Computed values

RuZr3 (space group Pm-3n, #223); DFT-PBEsol; atomic volume: 19.2 Å³ per atom
monoclinic AgCNS, -0.5% biaxial strain parallel to (100); DFT-PBEsol; atomic volume: 17.3 Å³ per atom; vs expt.: unstrained AgCNS (C2/c): volume 18.00 Å³/atom (293 K, diffraction)
C17H22O5S (space group P1, #1); PET-OMat-S+D3(BJ) (machine-learned potential); atomic volume: 9.1 Å³ per atom; vs expt.: volume 9.11 Å³/atom (100 K, diffraction)
AsF3 (space group P6_3, #173), under 4 GPa pressure; DFT (LDA) (remark: doubtful: it relaxed to a cell whose proportions differ from the given one's by over 8%); atomic volume: 12.3 Å³ per atom
NaS (space group Cmce, #64); DFT-HSE06 (remark: doubtful: it relaxed to a cell whose proportions differ from the given one's by over 8%); atomic volume: 23.5 Å³ per atom; vs expt.: NaS (R-3m): volume 26.23 Å³/atom (diffraction)
AlMn2WB4 (space group Pmmm, #47); MACE-MPA-0 (machine-learned potential); atomic volume: 9.0 Å³ per atom
LaCdGa2Al4 (space group P4/mmm); DFT-PBEsol; atomic volume: 20.2 Å³ per atom
V2Mo2C3 (space group R3m, #160), under 4 GPa pressure; DFT-r2SCAN; atomic volume: 10.4 Å³ per atom
Ga4PAsSb2 (space group Amm2, #38), under 0.5 GPa pressure; DFT-PBEsol; atomic volume: 24.6 Å³ per atom
SO2 (space group Aea2, #41); rev-vdW-DF2; atomic volume: 17.3 Å³ per atom; vs expt.: volume 18.45 Å³/atom (143 K, diffraction)
VZrNbS6 (space group P3m1, #156); rev-vdW-DF2; atomic volume: 19.4 Å³ per atom
C4H20Cl6Ir2O6 (space group P-1, #2), -1.6% biaxial strain parallel to (001); r2SCAN+D3(BJ); atomic volume: 10.8 Å³ per atom
ZnAg2SiO4 (space group Pc, #7); PET-OMAD-S (machine-learned potential); atomic volume: 12.8 Å³ per atom; vs expt.: volume 12.98 Å³/atom (diffraction)
CO2 (space group P42/mnm), at 1.5 GPa; SCAN+rVV10; atomic volume: 11.9 Å³ per atom; vs expt.: CO2 (Pa-3) at ambient pressure: volume 14.82 Å³/atom (150 K, diffraction)
TiScP2 (space group R-3m, #166); DFT-PBEsol; atomic volume: 16.4 Å³ per atom
AlAg (space group Cmcm, #63); PET-MAD-S 1.6 (machine-learned potential); atomic volume: 16.7 Å³ per atom; vs expt.: AlAg (R-3m): volume 17.18 Å³/atom (diffraction)